compound & symmetry & case & method & average volume per atom [Å³/atom] & measured \\
\hline
monoclinic Bi5SiS5 & C2/m, no. 12 & - & DFT-PBEsol & 26 & - \\
hexagonal TiW2AlC2 & P63/mmc, no. 194 & (0001) biaxial strain, ε = -1.5% & DFT-PBEsol & 12 & - \\
monoclinic Y2Pd5PtSi & Cm, no. 8 & - & DFT-PBEsol & 17 & - \\
Au8Zn2Al & C2/m & - & DFT-PBEsol & 16 & - \\
trigonal Pb5CdSeTe5 & P3m1, no. 156 & (0001) biaxial strain, ε = -1.6% & PET-OMAD-S (machine-learned potential) & 31 & - \\
rhombohedral SrGeF & R-3m, no. 166 & - & DFT-PBEsol & 21 & - \\
C29H23OP & Cc & at 2 GPa & PET-OMAD-S+D3(BJ) (machine-learned potential) & 9 & C29H23OP (Cc) at ambient pressure: volume = 10.57 Å³/atom (273 K, diffraction) \\
cubic NpN2 & Fm-3m, no. 225 & - & DFT (LDA) & 11 & volume = 12.57 Å³/atom (298 K, diffraction) \\
tetragonal Cr2Rh3 & I4/mmm, no. 139 & - & DFT-PBEsol & 13 & - \\
LaInGeN2O2 & P3m1 & - & DFT-r2SCAN & 16 & - \\
VSn2TaTe7Se & Pm & at 8 GPa & r2SCAN+D3(BJ) & 25 & - \\
ZrCoSi & P63mc & - & PET-OMat-S (machine-learned potential) & 15 & - \\